Simulation summary

| compound | space group | case | method | remark | computed band gap [eV] | experiment |
|---|---|---|---|---|---|---|
| alpha-lead(II) oxide | - | atomically thin sheet, layer count 1 | HSE06@PBE | - | 3.6 | bulk PbO (litharge (α, tetragonal), P4/nmm): band gap = 1.9 eV |
| monoclinic ordered Li₂Si₀.₅Ge₀.₅O₃ | Cm | - | HSE06@PBE | - | 6.1 | - |
| InGaSeTe | - | sheet | PW91 | - | 0.4 | - |
| orthorhombic Cd₃SSe₂ | Immm | - | GGA-PBEsol | - | 0.0 | - |
| Zn₃Si₂GeCl₁₈ | - | atomically thin sheet | HSE06@PBE | - | 3.7 | - |
| tetragonal ordered Al₀.₅In₀.₅N | P4/mmm | - | LAK | - | 2.1 | Al0.5In0.5N (alloy, wurtzite, P63mc): optical gap = 2.56 eV (film, sputtered on sapphire, degenerate n-type 10^20-10^21 cm-3, Burstein-Moss shifted) |
| K2MgZnF6 | Fm-3m | - | HSE | - | 8.2 | - |
| trigonal Sc₂InN₃ | P3̄m1 | - | GGA-PBEsol | - | 0.9 | - |
| monoclinic ordered InP₀.₇₅As₀.₂₅ | Cm | - | GGA-PBEsol | - | 0.4 | - |
| rhombohedral AlBN₂(112̄0) | R3m | 8.6 Å thin film | HSE06@PBE | - | 3.8 | - |
| orthorhombic In (indium) | Cmcm | - | r²SCAN | - | 0.0 | In (I4/mmm): band gap = 0 eV (a metal, no gap) |
| orthorhombic AlNbO₄ (aluminum niobate) | Pbcn | - | PBE0 | - | 5.0 | - |
| SnBi | - | (100) film, about 9 Å thick, with Pb for the outermost Sn | GGA-PBE | - | 0.0 | - |
| ferroelectric lithium tantalate(112̄0) | - | 5.1 Å thin film | HSE06@PBE | - | 5.7 | bulk LiTaO3 (R3c): band gap = 4.7 eV |
| tetragonal ordered K₀.₈Na₀.₂Cl(001) | I4/m | 12.3 Å thin film | HSE06@PBE | - | 6.3 | - |
| rhombohedral ordered InP₀.₅Sb₀.₅(112̄0) | R3m | 4.4 Å thin film | GGA-PBE | - | 1.6 | - |
| GeTe (germanium telluride) | - | (112̄0)-oriented film, t ≈ 13 Å, outermost Ge atoms replaced with Pb | PBE0@PBE | - | 1.5 | - |
| β-indium monoselenide | - | atomically thin sheet, layer count 1 | HSE06@PBE | - | 2.3 | InSe (P63/mmc): band gap = 1.34 eV (as the energy of the lowest free exciton, at 17 K, by optical absorption, on a single crystal) |
| m-zirconium dioxide(001) | - | 10.6 Å thin film | r²SCAN | doubtful: the cells may differ in a second way, such as a distortion that only some of them made, so their differences needn't come from the stated change | 4.3 | bulk ZrO2 (P21/c): band gap = 5.5 eV |
| O1-nickel dioxide | - | atomically thin sheet, 4-layer | LDA+U | - | 1.3 | - |
| stishovite (SiO2) | P42/mnm | (110) surface, 12.0 Å film | PBE+D3(BJ) | - | 3.9 | bulk SiO2 (P42/mnm): optical gap = 8.75 eV (single crystal, 290 K, optical absorption threshold) |
| cubic C (carbon) | Ia3̄ | (001) slab, slab thickness 6.7 Å, H-passivated | DFT-LDA | doubtful | 4.1 | bulk C (diamond, Fd-3m): band gap = 5.5 eV (300 K) |
| orthorhombic RbO(010) | Immm | 11.9 Å thin film | r²SCAN | - | 1.7 | - |
| InSb3SeTe5 | Pm | sheet, 2 layers | PBE+D3(BJ) | doubtful: the gap is so narrow that the bands may be crossed or inverted | 0.1 | - |